PET-OMat-S (machine-learned potential) gives Mo5WRu4 (P4/mmm) (remark: without LO-TO splitting) a top zone-centre optical mode of 217 cm-1.

HSE06 hybrid DFT predicts that SrTl2Se2O8 (R-3m) has a unit-cell parameter a of 5.830 angstrom, a length of lattice vector c of 22.70 angstrom, a mass density of 5.832 g/cm^3 and a mean nearest-neighbour distance of 1.865 angstrom.

DFT (PBEsol) predicts that CeAuOS (Cmme) (shear strain of +1.8% between the [010] and [001] directions) has a spin polarisation in the vicinity of the Fermi level of 77.44 %, a largest local magnetic moment (spin contribution) of 0.726 μ_B, an E_strained − E_unstrained of 0.236 meV atom⁻¹ and a τ of 0.218 GPa.

r2SCAN meta-GGA predicts that ZrRhAl5 (P4/mmm) has a density of states N(E) averaged over approximately EF ± 0.2 eV of 0.294 states/eV per atom.

HSE06 hybrid DFT gives Hf2MnCo3 (P6_3/mmc) (remark: not the ground state) a calculated band gap Eg of 0.00 eV.

DFT-LDA predicts that Mg5Zn2Se3Te4 (R3m) has a calculated band gap Eg of 1.36 eV.

HSE06 hybrid DFT gives Be2HgSe3 (Cc) a mean distance between the mercury site and the 4 closest atoms of 2.635 angstrom.

r2SCAN meta-GGA predicts that MgCo2O3 (C2/m) has a mass density of 5.653 g/cm^3, a mean nearest-neighbour distance of 2.069 angstrom, a unit-cell parameter a of 5.195 angstrom, a b of 8.814 angstrom, a length of lattice vector c of 5.159 angstrom and an angle between the a and c axes of the conventional cell of 108.9 degrees.

r2SCAN meta-GGA predicts that Fe4PtAl2 (R-3m) (under 2 GPa pressure) has a magnetization M of 1.35 μB per atom.

vdW-DF gives PtSSe (P3m1) (-3% biaxial strain in the (0001) plane) a calculated band gap Eg of 0.62 eV.

r2SCAN meta-GGA predicts that Fe6Pt3PdNi2 (P4/mmm) has a magnetization M of 1.78 μB per atom.

HSE06 hybrid DFT gives Hf4NiSb (P4/mcc) an average volume per atom of 20.2 Å^3/atom.

PBEsol+D3(BJ) predicts that C24H12Cl4N4O2S8 (P-1) has a density of states N(E) averaged over approximately EF ± 0.4 eV of 0.079 states/eV per atom.

rev-vdW-DF2 predicts that Ti3PtS8 (R-3m) (+4.5% biaxial strain in (0001), no Poisson relaxation) has a calculated band gap Eg of 0.25 eV.

r2SCAN meta-GGA gives Mg4BC (P3m1) an average volume per atom of 14.7 Å^3/atom.

r2SCAN meta-GGA gives Co2PtFe8 (C2/m) a calculated band gap Eg of 0.00 eV.

HSE12s+SOC gives Sc6AsP2Sb3 (C2/m) (-1.5% biaxial strain in (010), no Poisson relaxation) a calculated band gap Eg of 0.00 eV.

HSEsol predicts that RuNi2Al3 (P-3m1) (+1.5% biaxial strain in the (11-20) plane, other dimensions held) has a calculated band gap Eg of 0.00 eV.

r2SCAN meta-GGA predicts that NiPd3 (Cmmm) has a density of states N(E) averaged over approximately EF ± 0.2 eV of 0.861 states/eV per atom, a mean Fermi velocity ⟨vF⟩ of 3.581 10⁵ m/s, a spin polarisation in the vicinity of the Fermi level of -57.54 %, a Hill shear modulus of 68.02 GPa, a Young's modulus (Voigt–Reuss–Hill average) of 181.0 GPa and a largest local magnetic moment (spin contribution) of 1.173 μ_B.

r2SCAN meta-GGA predicts that YScN2 (C2) (+2% biaxial strain in the (010) plane) has an average volume per atom of 13.5 Å^3/atom.

r2SCAN meta-GGA predicts that LaIrPb2 (Cmcm) has an average volume per atom of 27.1 Å^3/atom.

HSE06 hybrid DFT gives ilmenite-type zinc metastannate (R-3) (shear strain of +1.5% between the [11-20] and [0001] directions) a strong-absorption onset (α = 10 μm⁻¹) of 4.549 eV, a reflectivity at 589 nm of 10.60 %, a RI at 589 nm of 1.965, an Im(ñ) at 589 nm of 0.000, a RI at 193 nm of 2.164 and an Im(ñ) at 193 nm of 0.415.

DFT (PBEsol) predicts that β-copper(II) pyroarsenate has an average volume per atom of 12.4 Å^3/atom. As measured, Cu2As2O7 (C2/c) has a volume of 12.40 Å³/atom (293 K, diffraction).

SCAN+rVV10 predicts that HgMnCl6 (C2/m) has an average volume per atom of 23.6 Å^3/atom.

r2SCAN+D3(BJ) predicts that HfTaTeSSe2 (C2/m) has a unit-cell parameter a of 12.57 angstrom, a b of 7.218 angstrom, a length of lattice vector c of 8.912 angstrom, a mass density of 7.636 g/cm^3, a mean nearest-neighbour distance of 2.597 angstrom and an angle between the a and c axes of the conventional cell of 133.3 degrees.

DFT (PBEsol) predicts that LiPdAu3C6N6 (P312) has an average volume per atom of 15.3 Å^3/atom.

HSE06 hybrid DFT gives YAgPb (P6_3/mmc) a lowest ω_opt(Γ) (< 0 if imaginary) of -86.67 cm-1.

HSE06 hybrid DFT gives Li3AgI4 (Pc) an average volume per atom of 33.6 Å^3/atom.

HSE06 hybrid DFT predicts that MnCr2SiSe6 (R3) (+2% biaxial strain in the (0001) plane, other dimensions held) has a magnetization M of 1.10 μB per atom.

LDA+SOC predicts that CsVCl6 (F-43m) has a calculated band gap Eg of 0.70 eV.

r2SCAN meta-GGA gives Ti2Mn3Au (P6_3/mmc) a lowest ω_opt(Γ) (< 0 if imaginary) of 72.99 cm-1.

r2SCAN0 predicts that Cu2CdSiS2Se2 (Fmm2) has a calculated Eg^dir of 2.842 eV.